DFT-PBE gives Mg3ZnO4 in C2/m, No. 12 ((001) plane strained biaxially by +0.5%) (remark: without LO-TO splitting) a highest optical phonon frequency at Γ of 535 cm^-1.
EAM (force field) gives AlNi in R-3m, No. 166 (remark: doubtful: it relaxed to a cell whose proportions differ from the given one's by over 8%; without LO-TO splitting) a highest optical phonon frequency at Γ of 296 cm^-1.
DFT (LDA) predicts that TiWO5 in Amm2, No. 38 (remark: without LO-TO splitting) has a highest optical phonon frequency at Γ of 878 cm^-1.
DFT-PBEsol predicts that LiZnF3 in Pnma (remark: without LO-TO splitting) has a highest optical phonon frequency at Γ of 500 cm^-1.
optB88-vdW gives CdI2-type hafnium diselenide (remark: without LO-TO splitting) a highest optical phonon frequency at Γ of 208 cm^-1.
PBE+D3(BJ) gives Ga4TeSe3 in P3m1, No. 156 (uniaxial strain ∥ [11-20]: -2.4%) (remark: without LO-TO splitting) a highest optical phonon frequency at Γ of 305 cm^-1.
Experiment gives unstrained K2NaAlF6 (Fm-3m) a highest zone-centre phonon of 590 cm⁻¹ (infrared band). DFT-r2SCAN gives K2NaAlF6 (dipotassium sodium hexafluoroaluminate) in Fm-3m, No. 225 ((111) plane strained biaxially by -2%) (remark: without LO-TO splitting) a highest optical phonon frequency at Γ of 608 cm^-1.
DFT-PBEsol gives ZrN (zirconium nitride) in P63/mmc, No. 194 ((0001) plane strained biaxially by +1.6%) (remark: without LO-TO splitting) a highest optical phonon frequency at Γ of 636 cm^-1.
DFT-PBEsol predicts that SiSn in P63mc, No. 186 (uniaxial strain ∥ [1-100]: +2%) (remark: without LO-TO splitting) has a highest optical phonon frequency at Γ of 341 cm^-1.
GFN1-xTB (tight binding) predicts that Si3C in P-4m2, No. 115 (remark: without LO-TO splitting) has a highest optical phonon frequency at Γ of 525 cm^-1.
PET-OMat-S (machine-learned potential) gives Nb2Cr2CN in P4mm (remark: without LO-TO splitting) a highest optical phonon frequency at Γ of 602 cm^-1.
SevenNet-0 (machine-learned potential) gives Pb2NbTaO6 in P4/mmm, No. 123 (remark: without LO-TO splitting) a highest optical phonon frequency at Γ of 530 cm^-1.
MACE-MPA-0 (machine-learned potential) gives SrSnS3 in P63mc, No. 186 (remark: without LO-TO splitting) a highest optical phonon frequency at Γ of 329 cm^-1.
DFT (LDA) gives a free-standing 2D crystal of SnS2 (tin disulfide) (remark: without LO-TO splitting) a highest optical phonon frequency at Γ of 361 cm^-1.
In experiments on unstrained SrTiO3 (cubic perovskite, Pm-3m), the highest zone-centre phonon is 546 cm⁻¹ (earlier experimental reports). DFT (LDA) predicts that cubic strontium titanate in Pm-3m, No. 221 ((001) plane strained biaxially by -1.6%) (remark: without LO-TO splitting) has a highest optical phonon frequency at Γ of 607 cm^-1.
Experiment gives unstrained NaS (P63/mmc) a highest zone-centre phonon of 450 cm⁻¹ (powder, Raman). DFT-PBEsol gives β-sodium disulfide in P63/mmc, No. 194 ((0001) plane strained biaxially by +0.5%) (remark: without LO-TO splitting) a highest optical phonon frequency at Γ of 442 cm^-1.
MACE-MPA-0 (machine-learned potential) predicts that Zn4GeS6 in Cc, No. 9 (remark: without LO-TO splitting) has a highest optical phonon frequency at Γ of 435 cm^-1.
PBE+D3(BJ) gives TlGaSeTe in P-6m2, No. 187 (remark: without LO-TO splitting) a highest optical phonon frequency at Γ of 279 cm^-1.
DFT-PBEsol gives BAlP2 in P-4m2 (remark: without LO-TO splitting) a highest optical phonon frequency at Γ of 666 cm^-1.
DFT-PBE gives Ge3Si in P-6m2, No. 187 (uniaxial strain ∥ [0001]: +1%) (remark: without LO-TO splitting) a highest optical phonon frequency at Γ of 434 cm^-1.
MACE-MPA-0 (machine-learned potential) predicts that YSc2Al2As5 in R3m, No. 160 (remark: without LO-TO splitting) has a highest optical phonon frequency at Γ of 248 cm^-1.
vdW-DF-cx predicts that MgSc in Pm-3m, No. 221 (remark: without LO-TO splitting) has a highest optical phonon frequency at Γ of 272 cm^-1.
SevenNet-l3i5 (machine-learned potential) predicts that PbCdTe2 in R3m (remark: without LO-TO splitting) has a highest optical phonon frequency at Γ of 135 cm^-1.
MACE-MPA-0 (machine-learned potential) predicts that Cr3MnAs4 in P2/m, No. 10 (remark: without LO-TO splitting) has a highest optical phonon frequency at Γ of 259 cm^-1.